Simulation summary

AlAuHf (P6_3/mmc, hexagonal), neutral native gold interstitial, vs. pure elements, 36 atoms/cell by r2SCAN meta-GGA (remark: doubtful: the cell's symmetry or starting geometry may have kept it from a lower structure) -> E_f 3.1 eV
ZnSc2Mg (Fm-3m, cubic) by PET-OMAD-S (machine-learned potential) -> formation energy from the elements -0.2 eV atom⁻¹
Al4PtCo3 (R3, rhombohedral) by PBEsol+SOC (remark: doubtful: it includes the strain energy of another functional's geometry) -> energy of mixing ΔE_mix (reference states: PtAl and CoAl, both in space group P213) 12.66 meV per atom
Ca2CuF8 (C2/m), (100) surface, 4.4 Å film by r2SCAN meta-GGA -> total magnetic moment per atom 0.1 μB per atom
AuSb2F12 (P-1, triclinic), neutral copper interstitial, 30 atoms/cell by r2SCAN meta-GGA -> average DOS within approximately ±0.4 eV of the Fermi level 0.098 states/eV per atom, degree of spin polarisation around E_F -82.02 %, total spin moment m_s of the cell 1 μB, max. atomic spin moment m_s 0.520 μB
Pd5Rh (P4/mmm, tetragonal), (1 0 1) slab, 10.6 Å thick layer by OFR2 (remark: doubtful: it includes the strain energy of another functional's geometry) -> surface formation energy 2.0 J/m²
La2NBi (P4/nmm), (100) surface, 4.8 Å film by BLYP -> theoretical E_g (direct) 0.859 eV
CuAgLa2 (Pmn2_1, orthorhombic), (0 1 0) slab, 7.5 Å thick layer by HSE12 (remark: doubtful: it includes the strain energy of another functional's geometry) -> surface formation energy 0.9 J/m²
In4CuAg2 (C2/m, monoclinic), (1 1 0) slab, 4.1 Å thick layer by r2SCAN meta-GGA (remark: doubtful) -> average DOS within approximately ±0.2 eV of the Fermi level 0.434 states/eV per atom
Al5Ni2Ti (P2/m, monoclinic), aluminum-site indium (site 3 of 4), 1-in-20 replacement by HISS -> average DOS within approximately ±0.4 eV of the Fermi level 0.373 states/eV per atom
Ni5Ge (Cmmm, orthorhombic), (0 1 0) slab, 5.2 Å thick layer by DFT (PBEsol) -> surface formation energy 2.7 J/m²
Ba2OTe (P4/nmm, tetragonal), oxygen-site phosphorus, 1-in-8 replacement by SevenNet-0 (machine-learned potential) -> substitution energy E_sub 4.8 eV
MoW2Se2S2Te2 (Cm, monoclinic) by HSE06+D3 -> energy of mixing ΔE_mix (reference states: W2MoS4Te2 and W2MoSe4Te2, both in space group Cm) 9.490 meV per atom
Zn6ScY (P4/mmm, tetragonal), zinc-site gold (next to 2 Sc, 2 Y and 10 Zn), 1-in-24 replacement by r2SCAN meta-GGA -> average DOS within approximately ±0.4 eV of the Fermi level 0.264 states/eV per atom
Pt6Y2Si (R-3m, rhombohedral), (0001) slab, 17.3 Å thick layer by mBEEF -> work function φ 5.0 eV
Y2CaTe3 (P-3m1, trigonal), (11-20) slab, 10.9 Å thick layer by DFT (PBEsol) -> work function φ 3.0 eV
CrSbS3 (Pnma, orthorhombic) by DFT (PBEsol) -> max. atomic spin moment m_s 2.712 μB [expt.: ordered moment = 2.37 μB (for Cr, neutron powder diffraction)]
Cd4SSe3 (Pm, monoclinic), neutral vacant selenium site (site 2 of 6), vs. pure elements, 32 atoms/cell by SevenNet-l3i5 (machine-learned potential) -> E_f 2.7 eV
Ir2Pt (P-3m1) by HISS -> theoretical band gap 0.0 eV
Sr4SbTe2Cl (I4/mmm, tetragonal), (1 0 0) slab, 13.0 Å thick layer by PBEsol+D3(BJ) -> ionization energy 3.4 eV
Bi2Sb4SeTe8 (C2/m, monoclinic), two-dimensional crystal, 1 layer thick by SevenNet-0+D3(BJ) (machine-learned potential) -> formation energy from the elements -0.1 eV atom⁻¹
ScV2B6 (P6/mmm), (10-10) surface, 4.5 Å film by HSEsol -> work function φ 5.4 eV
Ni4CaBaGe2 (P-6m2, hexagonal), nickel-site platinum (6-fold site), 1-in-16 replacement by DFT (PBEsol) -> substitution energy E_sub -0.5 eV
Al2O3 (C2/c, monoclinic), (0 1 0) slab, 5.7 Å thick layer by optB86b-vdW (remark: doubtful: it includes the strain energy of another functional's geometry) -> surface formation energy 1.8 J/m² [expt.: Al2O3 (phase not stated): mean surface energy = 0.905 J/m² (face)]